Computed values

| Compound | Symmetry | System | Method | Volume per atom [Å³ per atom] | experimental value |
|---|---|---|---|---|---|
| hexagonal Ba1 Bi1 Li1 | #189 | -1% uniaxial strain along [0001] | SevenNet-0 (machine-learned potential) | 35 | - |
| monoclinic C2 N2 S2 Sr1 | #15 | -1% biaxial strain in the (001) plane | r2SCAN | 19 | unstrained C2 N2 S2 Sr1 (C2/c): volume = 19.12 Å³/atom (diffraction) |
| tetragonal Li2 N1 P1 Pb1 | #123 | - | PET-OMAD-S (machine-learned potential) | 15 | - |
| orthorhombic Cd5 Hg2 Se1 Te6 | #44 | - | Stillinger-Weber (force field) | 33 | - |
| tetragonal Cu1 La1 S4 Y1 | #107 | at 15 GPa | PET-MAD-S 1.6 (machine-learned potential) | 18 | - |
| rock-salt TiN | #225 | -1.5% biaxial strain in the (001) plane | PET-MAD-S 1.6 (machine-learned potential) | 9 | unstrained TiN (Fm-3m): volume = 9.51 Å³/atom (diffraction) |
| L12 Pt3Ga | Pm-3m | - | LAK | 16 | Pt3Ga (P4/mbm): volume = 14.76 Å³/atom (diffraction) |
| rhombohedral ordered Sn0.5Ge0.5 | #166 | -3% biaxial strain in the (11-20) plane | PET-OMat-S (machine-learned potential) | 29 | - |